First-principles data

formula, symmetry, case, functional, volume [Å³ per atom], measured
Ti-Pt-Cu compound Ti4PtCu, "Cmmm, #65", -, HSE06, 15.6, -
silver magnesium gallium oxide (AgMg2GaO4), "I-42m, #121", -, HSE06, 12.7, -
CdAlAsSe, "R3m, #160", "biaxial ε∥ = -2%, (0001) plane", PBEsol, 24.5, -
magnesium cadmium mercury sulfide (MgCdHg2S4), "Cm, #8", -, HSE06, 25.0, -
Au-In compound AuIn2, "Fm-3m, #225", "biaxial ε∥ = +0.5%, (110) plane", r²SCAN+SOC, 23.5, unstrained AuIn2 (Fm-3m): volume 22.91 Å³/atom (diffraction)
W-Ir-Cu compound WIr2Cu, "I4/mmm, #139", -, HISS, 13.7, -
Ge4SSe2Te, "P4/mmm, #123", -, PET-OMat-S (machine-learned potential), 23.3, -
titanium nickel copper silicide (TiNiCuSi2), "I-4m2, #119", -, HSE06, 13.0, -
indium niobium oxide (InNbO4), "P2/c, #13", -, CAM-B3LYP, 12.1, volume 11.96 Å³/atom (diffraction)
Ga2Al3Sb5, R3m, -, PBEsol, 28.9, -
yttrium lutetium vanadium oxide (YLuV2O8), "I-4m2, #119", -, PBEsol, 12.9, -
lutetium tungsten nitride (LuWN3), "Pm, #6", -, rev-vdW-DF2, 14.6, -
Zr-Ni-Cu-Al compound ZrNiCuAl, "F-43m, #216", "biaxial ε∥ = +1.5%, (001) plane", MS-PBEl, 14.7, -
Ni3In2Sb, P6/mmm, -, r²SCAN+SOC, 17.0, -
Hf2SnSiO8, I-4m2, -, r2SCAN, 11.9, -
V-Al compound V3Al, "Pm-3n, #223", under uniaxial strain of -0.75% in the [110] direction, PBEsol, 13.4, -